Computed values

HSE12s predicts that WRuCo2 [#119] has a theoretical E_gap of 0.00 eV.
r²SCAN gives Cr2MoSi [#40] a mean nearest-neighbour (NN) distance of chromium for a coordination number of 14 of 2.690 Å.
r²SCAN predicts that NaGaGeO4 [#82] has a ΔE_f of -1.97 eV/atom.
r²SCAN gives TiVMo6 [#123] a ρ(300 K) of 6.0 micro-ohm cm.
MS0 gives Cu3SbTe4 [C2/m] a ΔE_f of 0.01 eV/atom.
PET-MAD-S 1.6 (machine-learned potential) predicts that Zr2Si [#140] has a volume of 19.6 A^3/atom. Measurements on Zr2Si (I4/mcm) find a volume of 19.39 Å³/atom (diffraction).
GGA-PBEsol gives Lu2RuAgC [#123] a lowest ω_opt(Γ) (< 0 if imaginary) of 62.57 cm^-1.
DFT-LDA predicts that NbAs [#109] (+2% biaxial strain in (110), no Poisson relaxation) (remark: without LO-TO splitting) has an ω_max(Γ) of 268 cm^-1. Experiment gives unstrained NbAs (body-centred tetragonal, non-centrosymmetric (C4v), I41md) a highest zone-centre phonon of 275 cm⁻¹ (single crystal, 300 K, Raman spectroscopy).
r²SCAN predicts that V3W5 [Im-3m] (+1.5% biaxial strain in the (110) plane, other dimensions held) has a N(E) within ~0.2 eV of E_F of 0.592 states/eV per atom, an E_strain of 12.65 meV per atom and an average in-plane stress (tensile positive) of 8.670 GPa.
DFT-LDA predicts that Zr4Ge2CN [#164] has a N(E) within ~0.2 eV of E_F of 0.356 states/eV per atom.
SevenNet-0 (machine-learned potential) predicts that Hf2RhAu3 [#99] (under uniaxial strain of +1% in the [110] direction) has a volume of 18.2 A^3/atom.
DD-RSH-CAM predicts that In2GaP3 [#156] (ε_biax = -2.25% in the (0001) plane) has a theoretical smallest valence-to-conduction band gap at the same k-point of 1.392 eV.